Calculated properties

| compound | space group | case | theory | remark | result | lab value |
|---|---|---|---|---|---|---|
| ilmenite-type LiNbO3 | R-3 | +1.5% shear strain between [1-100] and [11-20] | rev-vdW-DF2 | - | calculated bandgap energy 3.80 eV | unstrained LiNbO3 (ferroelectric, R3c): optical gap = 3.78 eV (direct, optical absorption) |
| TiSi3C4 | P-4m2 | - | MS2 | - | calculated lowest direct band-gap energy E$_{dir}$ 1.616 eV | - |
| WKCsO$_2$F$_4$ | Cm | - | r²SCAN | - | lattice parameter a 10.93 Å; b 5.966 Å; density 4.751 g/cc; average nearest-neighbor distance 2.101 Å; lattice parameter β (conventional cell) 91.44 deg; minimum distance from O to its nearest neighbors 1.792 Å | - |
| Hg4S2SeTe | Cm | on the lattice of Cd4S2SeTe | GGA-PBEsol | - | wavenumber of the lowest-lying optical phonon at the Brillouin zone centre (negative if imaginary) 11.39 cm-1 | - |
| B2NP | I-42d | at 6 GPa | r²SCAN | - | volume strain ε$_V$ -2.331 % | - |
| Au$_3$Ag intermetallic | I4/mmm | - | HISS | - | calculated bandgap energy 0.00 eV | - |
| PtSeTe | C2/m | - | rVV10 | without LO-TO splitting | ω$_{max}$(Γ) 193 cm-1 | - |
| Mn$_2$YGeSi | I4mm | - | GGA-PBEsol | without LO-TO splitting | ω$_{max}$(Γ) 393 cm-1 | - |
| Ni$_2$AuSn$_2$ intermetallic | P3m1 | external pressure of 3 GPa | r²SCAN | without LO-TO splitting | ω$_{max}$(Γ) 248 cm-1 | - |
| ruthenium platinum oxide (RuPtO$_4$) | Cmmm | - | HSE | doubtful: the run may have ended in a false, metastable or unconverged electronic or spin state | DOS within ~0.2 eV of E$_F$ 0.209 states/eV per atom | - |
| AlNi intermetallic | Cmmm | - | LDA | - | DOS within ~0.4 eV of E$_F$ 0.402 states/eV per atom | - |
| CaLiCO$_3$F | P$\bar{6}$m2 | - | evGW0@r²SCAN | - | calculated lowest direct band-gap energy E$_{dir}$ 7.025 eV | - |
| chalcostibite CuSbS$_2$ | - | - | HSE | - | calculated bandgap energy 1.59 eV | band gap = 1.5 eV (approximate) |
| indium gallium aluminum phosphide (InGa$_2$AlP$_4$) | I$\bar{4}$2m | - | rVV10 | - | wavenumber of the lowest-lying optical phonon at the Brillouin zone centre (negative if imaginary) 88.08 cm-1 | - |
| BiSbTe5 | Cm | - | r²SCAN+D3(BJ) | - | calculated bandgap energy 0.53 eV | - |
| CdCl2 | P-3m1 | - | LDA | - | volume per atom 22.9 A^3/atom | CdCl2 (R-3m): volume = 24.94 Å³/atom (diffraction) |